Formula & Space group & System & Theory & Remark & Calculated direct band gap [eV] & observed \\
\hline
WMoS2Te2 & P3m1 & +4.5% shear strain between [1-100] and [11-20] & rev-vdW-DF2 & - & 1.271 & - \\
InGa2P3 & I-4m2 & +4.5% shear strain between [100] and [001] & HSE06@PBE & - & 1.864 & - \\
cubic K$_3$PBr$_6$ & Fm$\bar{3}$m & at 1 GPa & HSE06 & - & 3.318 & - \\
trigonal HfC & P3m1 & - & PBEsol & - & 0.656 & - \\
ZrHfO4 & P-4m2 & -1% biaxial strain in the (001) plane & SCAN & - & 4.973 & - \\
GeSnS$_2$Se$_2$ & - & atomically thin sheet, both in-plane lattice constants changed by -2.4% & HSE06 & - & 0.980 & - \\
orthorhombic LiHTe & Pmc2$_1$ & - & HSE06@PBE & - & 2.896 & - \\
trigonal Au$_5$HgSbO$_6$ & P$\bar{3}$1c & - & r2SCAN0 & doubtful: the step to a band edge, which was taken from another method's bands, may not hold here & 0.650 & - \\
zinc-blende SiGe & - & at 4 GPa & r2SCAN & - & 2.632 & - \\
ScLuO3 & P3m1 & +3.6% biaxial strain in the (0001) plane, other dimensions held & PBE & - & 3.822 & - \\
rhombohedral GaInN$_2$ & R3m & - & PBEsol & - & 0.183 & In0.5Ga0.5N (alloy, wurtzite, P63mc): band gap = 1.75 eV (film, 295 K, optical absorption) \\
trigonal CdZnNCl & P3m1 & - & PBE0 & - & 0.828 & - \\
antifluorite Li$_2$S & Fm$\bar{3}$m & under biaxial strain of +3.6% in the (110) plane & PBE0@PBE & - & 5.498 & - \\
monoclinic HfO$_2$ & - & at 6 GPa & PBEsol & - & 4.263 & HfO2 (monoclinic, P21/c) at ambient pressure: smallest direct gap = 5.61 eV (powder, 300 K, diffuse reflectance) \\
rhombohedral InGaSe$_2$ & R3m & +1.5% axial strain in the [1$\bar{1}$00] direction & r2SCAN+D3(BJ) & - & 0.751 & - \\
tetragonal Na$_4$LiF$_5$ & I4/mmm & under biaxial strain of +1% in the (001) plane & PBE & - & 6.016 & - \\